First-principles data

Compound & Symmetry & System & Functional & Remark & Mean atomic volume [Å³ per atom] & experiment \\
\hline
MoNbSe2Te2 & P-6m2 & at 4.5 GPa & PBE+D3(BJ) & - & 21 & - \\
Cu4NCl & P-43m & - & PBEsol & - & 16 & - \\
Al2Ga6TeSe7 & P3m1 & -0.5% biaxial strain in the (10-10) plane & SevenNet-l3i5+D3(BJ) (machine-learned potential) & - & 25 & - \\
WGeSi & Cm & +2% uniaxial strain along [010] & r2SCAN & - & 14 & - \\
Co2P & Fm-3m & +2.25% biaxial strain in the (001) plane & LDA & - & 11 & unstrained Co2P (Pnma): volume = 10.92 Å³/atom (diffraction) \\
ordered In0.5Ga0.5Se & R3m & - & LDA & - & 26 & - \\
fluorite-type CoSi2 & Fm-3m & - & r2SCAN & - & 12 & volume = 12.87 Å³/atom (diffraction) \\
ordered Ge0.25Si0.75 & R3m & -1% biaxial strain in the (0001) plane & r2SCAN & - & 20 & - \\
TaCs2PAs & Immm & - & PBE & - & 38 & - \\
InBa2AsO6 & P4/mmm & - & r2SCAN & - & 14 & - \\
ordered WS1.25Se0.75 & Cm & Cm order with 35% unlike pairs & PBE+D3(BJ) & - & 18 & - \\
Ti3NbAl2C2 & P-6m2 & - & SevenNet-l3i5 (machine-learned potential) & - & 14 & - \\
Ga2AlAu3S3Se3 & Cm & - & r2SCAN+D3(BJ) & - & 22 & - \\
TaN & P63/mmc & - & PET-MAD-S 1.6 (machine-learned potential) & - & 11 & volume = 9.89 Å³/atom (diffraction) \\
In2Ga2NAs3 & Pm & - & PBEsol & - & 22 & - \\
SnSb & P4/mmm & - & PBE & - & 30 & SnSb (Fm-3m): volume = 28.79 Å³/atom (diffraction) \\
Hf3CN2 & C2/m & C2/m order with 44% unlike pairs & PBE & - & 12 & - \\
rock-salt NaCl & - & at 4 GPa & PBE & - & 20 & NaCl (Fm-3m) at ambient pressure: volume = 22.19 Å³/atom (diffraction) \\
AlBN2 & P-6m2 & - & PBEsol+D3(BJ) & - & 12 & - \\
BCT-ZnO & - & - & MACE-MPA-0 (machine-learned potential) & - & 13 & ZnO (P63mc): volume = 11.90 Å³/atom (293 K, diffraction) \\
MoNbTe4 & P-6m2 & - & rVV10 & - & 27 & - \\
GeSi9 & R3m & - & GFN1-xTB (tight binding) & - & 22 & - \\
CeRu4P12 & Im-3 & at 4 GPa & r2SCAN & - & 15 & - \\
fcc Rh & - & - & PBE & - & 14 & volume = 13.75 Å³/atom (diffraction) \\
ordered In0.5Ga0.5S & R3m & - & PBE+D3 & - & 24 & - \\
ordered Cd0.5Hg0.5S & P-4m2 & - & PBE & - & 27 & - \\
ordered InP0.25As0.75 & Cm & - & LDA & - & 27 & - \\
Sn3SrBa2O9 & Cmmm & - & PBE & - & 14 & - \\
HfMoPt8 & P-1 & - & vdW-DF & - & 17 & - \\
ZrSe2 & P-3m1 & - & PBE+D3(BJ) & doubtful & 24 & - \\
SnTiSr2O6 & Fm-3m & at 3 GPa & rigid-ion Morse (force field) & - & 13 & - \\
Ba2TiNbS6 & P-3m1 & -1.6% uniaxial strain along [1-100] & PBEsol & - & 22 & - \\